1. rhombohedral GaHO2 [R-3m, no. 166], at the lattice parameters of HAlO2: DFT (r2SCAN) mean distance to the closest neighbouring atom 1.376 Å, average distance from the Ga site to its 6 nearest neighbors 1.943 Å
2. NiRe2O8 [P-3m1]: r2SCAN+rVV10 mean atomic volume 15.0 Å³ per atom
3. tetragonal Be2CdSe4Zn [I-4, no. 82]: RS-DDH calculated band gap 3.31 eV
4. monoclinic scandium tantalate [C2/c, no. 15]: HSE06+BSE binding energy E_b of the lowest-energy direct exciton 0.510 eV, refractive index at λ = 589 nm from the Bethe–Salpeter equation 2.319
5. Ba2Lu2O5 [P4/mmm], at 4 GPa: DFT (r2SCAN) lowest zone-center optical phonon frequency (negative if imaginary) 41.85 cm⁻¹, ⟨ε_∞⟩ 4.077, directionally averaged long-wavelength refractive index 2.019, optical anisotropy Δn (n_e − n_o) 0.038
6. MgO2 [Pa-3]: hybrid DFT (HSE06) calculated band gap 6.29 eV; vs measured: MgO2 (Pa-3): optical gap = 4.41 eV (nanostructure, UV-Vis absorption)
7. rhombohedral B2O6SnTi [R-3, no. 148], (11-20) in-plane biaxial strain of +1.6%: HISS calculated direct band gap 3.845 eV
8. rhombohedral CaMgSe2 [R-3m, no. 166]: DFT (PBEsol) harmonic average of the effective mass of holes over crystal directions 0.385 mₑ, isotropic shear modulus μ (Hill approximation) 36.09 GPa, Hill-averaged Young's modulus 89.72 GPa, C11 104.0 GPa, C12 34.03 GPa